In$_{3}$BP$_{2}$As$_{2}$ [Pmm2] was studied in PET-OMAD-S (machine-learned potential), where its volume equals 22 Å³/atom.
Pb2LaNbO6 [C2/m] was studied in DFT (PBE), where its volume equals 16 Å³/atom.
Th$_{2}$Al [I4/mcm] was studied in DFT (PBEsol), where its volume equals 27 Å³/atom.
Pt$_{6}$CuAl [P4/mmm] was studied in EAM (force field), where its volume equals 14 Å³/atom.
beta-tin monoselenide was studied in r2SCAN+rVV10, where its volume equals 26 Å³/atom. Experiment gives SnSe (Fm-3m) a volume of 27.27 Å³/atom (diffraction).
SiGe [P6$_{3}$/mmc] was studied in PBE+SOC, where its volume equals 18 Å³/atom.
WTaSe$_{2}$Te$_{2}$ [P$\bar{6}$m2] was studied in r2SCAN+D3(BJ), where its volume equals 24 Å³/atom.
Within DFT-LDA, Sn$_{5}$S$_{2}$Se$_{2}$Te [Imm2] (ε$_{biax}$ = +1.5% in the (010) plane) is found to have a volume of 26 Å³/atom.
zinc(II) selenide [P6$_{3}$/mmc] was studied in SevenNet-l3i5 (machine-learned potential), where its volume equals 19 Å³/atom. Experiment gives ZnSe (F-43m) a volume of 22.55 Å³/atom (diffraction).
Mo2SSe2Te [P21/m] (+2.4% biaxial strain in the (001) plane) was studied in PET-OMAD-S+D3(BJ) (machine-learned potential), where its volume equals 20 Å³/atom.
Within PET-MAD-S 1.6 (machine-learned potential), Sr$_{2}$PbTiO$_{6}$ [P4mm] ([100] axis strained uniaxially by -0.5%) is found to have a volume of 14 Å³/atom.
Within PET-OMat-S (machine-learned potential), WMoN$_{2}$ [P$\bar{3}$m1] ([0001] axis strained uniaxially by +1.5%) is found to have a volume of 10 Å³/atom.
ZrGeO4 [P-4m2] was studied in DFT (PBE), where its volume equals 11 Å³/atom. Experiment gives ZrGeO4 (I41/a) a volume of 10.41 Å³/atom (diffraction).
CuPt-ordered GaAlAs$_{2}$ [R3m] (at p = 0.5 GPa) was studied in GFN1-xTB (tight binding), where its volume equals 23 Å³/atom.
Within MACE-MPA-0 (machine-learned potential), half-Heusler LuNiSb [F$\bar{4}$3m] (ε$_{biax}$ = +2.4% in the (111) plane) is found to have a volume of 21 Å³/atom. When unstrained LuNiSb (F-43m) is measured, the volume is 20.04 Å³/atom (diffraction).
Within r2SCAN meta-GGA, Sn$_{2}$Ge$_{3}$Si$_{3}$ [Cm] ([001] axis strained uniaxially by -0.8%) is found to have a volume of 24 Å³/atom.